According to r2SCAN, CrB2 (chromium diboride) [Pmmn] has a rigidity modulus of 220 GPa and an elastic modulus of 497 GPa. When CrB2 (P6/mmm) is measured, the shear modulus is 175 GPa (single crystal, 300 K, rectangular parallelepiped resonance) and the Young's modulus is 540 GPa. At the r2SCAN level, Nb3Cd [C2/m] shows a density ρ of 8.72 g/cm^3, an energy above the convex hull of competing phases of 28 meV/atom, a cohesive energy of 5.06 eV atom⁻¹ and a N(EF) of 1.03 per eV per atom.